Computed values

[rev-vdW-DF2] Cu₂MoCl₆ (copper molybdenum chloride) (R3̄, no. 148), biaxially strained by -0.75% in the (0001) plane: magnetic moment = 0.2 μ_B/atom
[SOGGA] BiTl2FeO6 (P1), spins parallel: magnetic moment = 0.5 μ_B/atom
[PBEsol] RbKCo₄Te₄ (rubidium potassium cobalt telluride) (C2/m, no. 12), FM spin arrangement: magnetic moment = 0.3 μ_B/atom
[PBEsol] orthorhombic MnCoSi (Pnma), +1% biaxial strain in the (001) plane: magnetic moment = 1.1 μ_B/atom
[r2SCAN] Mn₂AlB₂ MAB phase, up-up-down spin configuration: magnetic moment = 0.2 μ_B/atom
[HISS] Sc₃Cu₄ intermetallic (I4/mmm, no. 139), biaxially strained by -0.8% in the (001) plane: magnetic moment = 0.1 μ_B/atom
[PBEsol] Ni3Cu4 (R3m): magnetic moment = 0.1 μ_B/atom
[LDA] CoPd₅ intermetallic (Cmmm, no. 65): magnetic moment = 0.6 μ_B/atom
[r2SCAN] Th2CrSnN2As2 (P-4m2): magnetic moment = 0.5 μ_B/atom
[PBEsol] PuGa₂ intermetallic (P6/mmm, no. 191): magnetic moment = 1.9 μ_B/atom
[PBEsol] TiNbO₄ (titanium niobium oxide) (I4̄m2, no. 119), sheared by +4.5% between the [100] and [001] axes: magnetic moment = 0.1 μ_B/atom
[PBEsol] LuFeNO (P4/mmm, no. 123), udud magnetic order: magnetic moment = 0.0 μ_B/atom
[MS-PBEl] Zr₃VCN₃ (P4/mmm, no. 123), fixed Zr₃HfCN₃ cell: magnetic moment = 0.3 μ_B/atom
[TM] TaMnNi₆ intermetallic (P4/mmm, no. 123): magnetic moment = 0.6 μ_B/atom
[optPBE-vdW] CrMnSe₄ (chromium manganese selenide) (C2/m, no. 12): magnetic moment = 0.9 μ_B/atom
[HSE06] AuMnZrS₄ (gold manganese zirconium sulfide) (Imma, no. 74): magnetic moment = 0.6 μ_B/atom
[r2SCAN] Cr₃Pb₃STe₅ (Cm, no. 8): magnetic moment = 1.0 μ_B/atom
[Hartree-Fock] HoBi₂O₄Cl (P4/mmm, no. 123): magnetic moment = 0.5 μ_B/atom
[r2SCAN] BaFePtP₂ (barium iron platinum phosphide) (F222, no. 22), uniaxial strain ε = -1.5% along [110]: magnetic moment = 0.0 μ_B/atom
[HSE06] YFe2O6 (P-31m): magnetic moment = 0.6 μ_B/atom
[optB88-vdW] LiUFe₄Sb₄ (lithium uranium iron antimonide) (Cmmm, no. 65): magnetic moment = 1.1 μ_B/atom
[r2SCAN+SOC] MnC₁₈N₅H₁₆O₄ (P1̄, no. 2), uniaxial strain ε = +3% along [001]: magnetic moment = 0.1 μ_B/atom
[HSE06] L12 FePd₃, pressurized to 5 GPa: magnetic moment = 1.1 μ_B/atom; vs expt.: FePd3 (Pm-3m) at ambient pressure: saturation moment per atom 1.147 μB (experimental moment per unit cell)
[PBEsol] Ni2SiO4 (Fd-3m), -0.5% uniaxial strain along [111]: magnetic moment = 0.6 μ_B/atom
[LDA] MnHgSSe (P3m1, no. 156) (remark: not the ground state): magnetic moment = 1.2 μ_B/atom
[PBEsol+SOC] UAgSb₂ (uranium silver antimonide) (P4/nmm, no. 129): magnetic moment = 0.5 μ_B/atom
[revTPSS] CrMg₆ intermetallic (Fm3̄m, no. 225) (remark: not the ground state): magnetic moment = 0.5 μ_B/atom
[LDA] Ca2CoCuN2 (Pmmm): magnetic moment = 0.0 μ_B/atom
[LDA] Mo₂IrO₆ (molybdenum iridium oxide) (P3̄m1, no. 164) (remark: not the ground state): magnetic moment = 0.4 μ_B/atom
[r2SCAN] FePdSb (iron palladium antimonide) (P4/nmm, no. 129), udud magnetic order: magnetic moment = 0.0 μ_B/atom
[MS-B86bl] RbIn₂TiCl₆ (rubidium indium titanium chloride) (R3, no. 146), biaxially strained by +0.75% in the (0001) plane: magnetic moment = 0.1 μ_B/atom
[PBE+U] La3Co2O7 (Cmcm): magnetic moment = 0.0 μ_B/atom